Computed values

CrTiCN (No. 160), (0001) plane strained biaxially by -1% by PBEsol (remark: not the ground state) => near-Fermi-level density of states (DOS, window half-width ≈ 0.2 eV) 0.764 states/eV per atom, mean Fermi velocity ⟨vF⟩ 2.125 10⁵ m/s, spin polarization ratio near the Fermi energy 40.52 %, largest single-site spin moment (m_max) 1.237 μB, energy difference ΔE with respect to the unstrained lattice 2.122 meV atom⁻¹, ⟨σ∥⟩ (tension positive) -3.696 GPa
β-CuCl, uniaxially strained by +2% along [1-100] by GFN1-xTB (tight binding) => energy difference ΔE with respect to the unstrained lattice 0.938 meV atom⁻¹, uniaxial stress (tension positive) 0.730 GPa
HfTiNbN3 (No. 107) by PET-OMat-S (machine-learned potential) (remark: without LO-TO splitting) => top zone-centre optical mode 629 cm⁻¹
Ba2ZrTiO6 (No. 123), at a pressure of 4 GPa by rigid-ion Morse (force field) => mean atomic volume 13.5 Å^3/atom
Ta2O5 (Pmmn) by PBE => total-energy difference E − E_Pmm2 -44.01 meV atom⁻¹
MgZnGe2O6 (No. 146) by PBE (remark: doubtful) => direction-averaged hole mass mh (harmonic mean) 2.253 m0
Nb2CN (No. 44), (010) plane strained biaxially by +1.5% by PBE => distance from carbon to the furthest atom in its first coordination sphere 2.290 Å, out-of-plane strain normal to (010) -0.429 %
Hf4Mo3C3N4 (I4mm) by PBE => mass density 11.39 g/cm^3, mean nearest-neighbour distance 2.169 Å, a-axis length 3.194 Å, c lattice constant 31.25 Å, ⟨dNN⟩ (Mo site, 6-fold coordination) 2.247 Å
Ba2SnPbO6 (No. 225), (001) plane strained biaxially by -1% by PET-MAD-S 1.6+D3(BJ) (machine-learned potential) => min. optical phonon freq. at Γ (imag. as negative) -101.1 cm⁻¹
Li4CuF5 (No. 139) by SevenNet-l3i5 (machine-learned potential) => G_Hill 19.21 GPa, Hill Young's modulus EH 52.34 GPa, single-crystal elastic constant C11 103.2 GPa, single-crystal elastic constant C12 49.34 GPa, single-crystal elastic constant C13 48.48 GPa, single-crystal elastic constant C33 77.20 GPa
FeNi2 (No. 139), +2.4% (001) biaxial strain, out-of-plane dimension fixed by PBEsol => magnetic moment per atom 1.28 μB/atom [observed: unstrained FeNi2 (alloy, Fm-3m): saturation moment per atom 1.444 μB (2 K, SQUID)]
tetragonal PbTiO3, uniaxially strained by +0.8% along [001] by PET-OMat-S (machine-learned potential) => mean atomic volume 14.1 Å^3/atom [observed: unstrained PbTiO3 (P4mm): volume 12.62 Å³/atom (298 K, diffraction)]
LiLaRu2O6 (No. 123) by SevenNet-l3i5 (machine-learned potential) => G_Hill 31.13 GPa, Hill Young's modulus EH 87.96 GPa, single-crystal elastic constant C11 255.7 GPa, single-crystal elastic constant C12 100.3 GPa, single-crystal elastic constant C13 142.5 GPa, single-crystal elastic constant C33 231.7 GPa
BaAl2B2O7 (No. 155), (0001) plane strained biaxially by +1.5% by PBEsol => min. optical phonon freq. at Γ (imag. as negative) 43.13 cm⁻¹, ε∞ (isotropic average) 2.537, zero-frequency electronic refractive index (directional average) 1.593, optical anisotropy Δn (ne − no) -0.101 [observed: unstrained BaAl2B2O7 (R32): electronic permittivity 2.3 (along c, square of the refractive index at the longest measured wavelength)]
2H-SiC (No. 186), at a pressure of 10 GPa by GW (G₀W₀@PBE) => calculated VBM–CBM gap 3.11 eV [observed: SiC (2H, P63mc) at ambient pressure: band gap 3.2 eV]
Ag4AsI (No. 139) by revTPSS => mean atomic volume 22.4 Å^3/atom